Simulation summary

WTaGe2Si2 (P4/mmm, tetragonal); GGA-PBE; formation energy -0.21 eV per atom
LaGa2 (P6/mmm); SCAN (remark: doubtful: it includes the strain energy of another functional's geometry); formation energy -0.84 eV per atom; vs lab value: formation enthalpy = -207.6 kJ/mol (298 K, direct synthesis calorimetry)
PbMgSe2 (R-3m); GGA-PBE; formation energy -0.86 eV per atom
B2 RuAl; r2SCAN meta-GGA; formation energy -0.72 eV per atom; vs lab value: formation enthalpy = -120 kJ/mol, or -0.64 eV/atom
ordered Al0.75In0.25 (Pm-3m, cubic); GGA-PBE; formation energy 0.15 eV per atom
HfSiC2 (P-4m2, tetragonal); MS2 (remark: doubtful: it includes the strain energy of another functional's geometry); formation energy 0.09 eV per atom
KICl2 (R-3m, rhombohedral); PET-OMat-S (machine-learned potential); formation energy -1.22 eV per atom
W2NbC3 (P-6m2, hexagonal); GGA-PBE; formation energy -0.20 eV per atom
alpha-NbPd3; GGA-PBEsol; formation energy -0.47 eV per atom
Al3Pb (Pm-3m); PET-OMAD-S (machine-learned potential); formation energy 0.28 eV per atom
WN (P6_3/mmc, hexagonal); PET-OMAD-S (machine-learned potential); formation energy -0.07 eV per atom; vs lab value: WN (phase not stated): formation enthalpy = -24 kJ/mol
CdSnS2 (P-6m2, hexagonal); WC; formation energy -0.40 eV per atom
LiMgN (F-43m); r2SCAN+D3(BJ); formation energy -0.83 eV per atom
Heusler TiPd2Sn (Fm-3m); MACE-MPA-0 (machine-learned potential); formation energy -0.60 eV per atom
wurtzite CdS (P6_3mc, hexagonal); GGA-PBEsol; formation energy -0.64 eV per atom; vs lab value: formation enthalpy = -161.9 kJ/mol, or -0.839 eV/atom (greenockite, 298.15 K)
A15 Zr3Sn (Pm-3n, cubic); GGA-PBEsol; formation energy -0.43 eV per atom
Hf2CSn MAX phase; GGA-PBE (remark: doubtful: it includes the strain energy of another functional's geometry); formation energy -0.78 eV per atom
Cs2AgBiCl6 double perovskite (Fm-3m); GGA-PBEsol; formation energy -1.39 eV per atom
L12 AuAg3; PET-OMAD-S (machine-learned potential); formation energy -0.04 eV per atom
AlIrAgCu (P3m1, trigonal); optB88-vdW; formation energy -0.14 eV per atom
InBPSb (P3m1, trigonal); DFT-LDA; formation energy 0.14 eV per atom
Al3P2As (I-4m2, tetragonal); PET-MAD-S 1.6 (machine-learned potential); formation energy -0.69 eV per atom
ScYN2 (P4/nmm, tetragonal); GGA-PBEsol; formation energy -1.93 eV per atom
defect chalcopyrite HgAl2S4; PET-OMat-S (machine-learned potential); formation energy -0.83 eV per atom
InCu2Sb (P-6m2, hexagonal); PET-MAD-S 1.6 (machine-learned potential); formation energy -0.03 eV per atom
Ta2ZrC3 (I4/mmm); optB88-vdW; formation energy -0.86 eV per atom
ScInN2 (P-4m2); MACE-MPA-0 (machine-learned potential); formation energy -0.79 eV per atom
Y4AsP3 (Pm-3m); DFT-LDA; formation energy -1.69 eV per atom
Ga2NP (Pmc21); PET-OMat-S (machine-learned potential); formation energy -0.31 eV per atom
CuAg3I4 (P-43m); GGA-PBE; formation energy -0.33 eV per atom
W2BSi (P-6m2, hexagonal); r2SCAN meta-GGA; formation energy -0.01 eV per atom
NbIr (P4/mmm); optB88-vdW; formation energy -0.57 eV per atom